First-principles data

* zinc-blende AlAs, +1% biaxial strain in the (001) plane: CHGNet 0.3.0 (machine-learned potential) (remark: without LO-TO splitting) highest zone-center phonon frequency 202 cm⁻¹ [expt.: unstrained AlAs (zinc blende, F-43m): highest zone-centre phonon = 363 cm⁻¹ (Raman)]
* AlInN₄Sc₂ [C2/m], +1.6% uniaxial strain along [100]: PBEsol volume 11.0 Å³ per atom